Computed values

With WC, we obtain for RhCo7 in Fm-3m, cubic a density of states within about 0.2 eV of the Fermi energy of 1.231 states/eV per atom, a near-EF spin polarization of -59.95 % and a highest spin magnetic moment among all atomic sites of 1.778 μ_B. With PET-OMAD-S (machine-learned potential), we obtain for Zr7Mo in P4/mmm (remark: without LO-TO splitting) a highest optical phonon frequency at Γ of 186 cm-1. Calculations on Hf2Zr2CN3 in R-3m, rhombohedral with r²SCAN yield an average volume per atom of 12.0 Å^3/atom. Calculations on WMoRuNi in Pmm2, orthorhombic with LDA (remark: doubtful: it includes the strain energy of another functional's geometry) yield an E_f of 0.04 eV per atom. Calculations on Pb3Nb2O8 in R-3m, rhombohedral with HSE yield a calculated Eg (direct) of 4.394 eV and a directionally averaged hole effective mass (harmonic mean) of 0.867 mₑ. Calculations on bismuth ferrite in P4mm, tetragonal (+1.2% uniaxial strain along [110]) with B3PW91 yield a highest spin magnetic moment among all atomic sites of 4.028 μ_B. Experimentally, BiFeO3 (R3c) has an ordered moment of 3.9 μB (for Fe, give or take 0.2, including the spin that spreads onto neighbouring oxygen, at 5 K, by inelastic neutron scattering, on a single crystal). With AM05, we obtain for Mn4FePtNi4 in P4mm, tetragonal (+1.6% biaxial strain in the (001) plane, other dimensions held) a calculated E_gap of 0.00 eV. Calculations on PdNiSi in P4/nmm with GGA-PBEsol yield a frequency of the lowest Γ-point optical mode (negative values denote imaginary frequencies) of 128.6 cm-1. Calculations on Ag2Al2SeS3 in C2/m, monoclinic (on the lattice of In2Al2SeS3) with r²SCAN yield a calculated Eg (direct) of 2.461 eV. Calculations on AgCuF6 in R-3, rhombohedral with r²SCAN yield an average volume per atom of 13.5 Å^3/atom. Calculations on Mo3Co4Ni5 in P4/mmm, tetragonal (-2.25% uniaxial strain along [110]) with r²SCAN yield a density of states within about 0.4 eV of the Fermi energy of 1.236 states/eV per atom, a strain energy per atom of 5.673 meV atom⁻¹ and a uniaxial tensile stress (negative in compression) of -7.486 GPa. Calculations on TiNi3AlGa in Pmm2, orthorhombic with PET-OMat-S (machine-learned potential) (remark: doubtful; without LO-TO splitting) yield a highest optical phonon frequency at Γ of 307 cm-1. Calculations on CsNa2AsO4 in I-42m with GGA-PBEsol yield a VRH shear modulus G of 20.53 GPa, a modulus of elasticity (Hill average) of 53.30 GPa, a c11 of 85.22 GPa, a c12 of 33.50 GPa and a c13 of 28.55 GPa. Calculations on PtZn2Ge in P63/mmc, hexagonal (+3% biaxial strain in the (0001) plane) with r²SCAN yield a strain perpendicular to the (0001) plane of -1.180 %. With PBEsol+DMFT, we obtain for IrMoO5 in Pmma, orthorhombic a maximum dynamically screened moment of a d shell in the paramagnetic state of 0.090 μ_B, a maximum instantaneous local moment of a d shell of 1.566 μ_B and a mass enhancement m*/m of 1.053. With MACE-MPA-0 (machine-learned potential), we obtain for TiW2NbCo8 in P3m1, trigonal an E_f of -0.11 eV per atom. With r²SCAN, we obtain for ordered In0.2Ga0.8N in Cm, monoclinic (at 3 GPa) a longest Ga bond length in the first coordination shell of 1.962 Å and a change in cell volume of -1.581 %. Calculations on Ga2O3 in Pnma (+2.25% uniaxial strain along [100]) with r²SCAN+D3(BJ) yield a directionally averaged hole effective mass (harmonic mean) of 3.520 mₑ, a strain energy per atom of 4.521 meV atom⁻¹ and a uniaxial tensile stress (negative in compression) of 5.974 GPa. Calculations on Fe3CoPd2 in C2/m, monoclinic with GGA-PBEsol yield a unit-cell edge length a of 8.125 Å, a b lattice parameter of 3.723 Å, a unit-cell edge length c of 5.176 Å, a density of 9.776 g/cc, an avg. NN distance rNN of 2.551 Å and a conventional-cell β of 107.6 degrees. Calculations on Pb7SiC4 in P3m1, trigonal with r²SCAN+rVV10 yield an average volume per atom of 24.0 Å^3/atom. With PET-MAD-S 1.6 (machine-learned potential), we obtain for Ga2F3 in C2/m a VRH shear modulus G of 18.89 GPa, a modulus of elasticity (Hill average) of 50.10 GPa, a polycrystalline Poisson's ratio ν (Hill average) of 0.327, a longitudinal acoustic velocity (polycrystalline average) of 4.007 km/s, a transverse elastic wave velocity in the polycrystal of 2.034 km/s and a θD from the mean sound velocity of 279.7 K. Calculations on Ag8Tl in I4/mmm, tetragonal with BEEF-vdW yield an E_f of 0.05 eV per atom. Calculations on Mn4SnSb3 in P-6m2 (spins 120° spiral) with LDA (remark: doubtful) yield an energy relative to the ferromagnetically initialized state of 34.83 meV per Mn atom. With MACE-MPA-0 (machine-learned potential), we obtain for Rh2Co3 in I4/mmm, tetragonal a c44 of 152.5 GPa, a polycrystalline Poisson's ratio ν (Hill average) of 0.299, a longitudinal acoustic velocity (polycrystalline average) of 6.007 km/s, a transverse elastic wave velocity in the polycrystal of 3.214 km/s and a θD from the mean sound velocity of 461.4 K.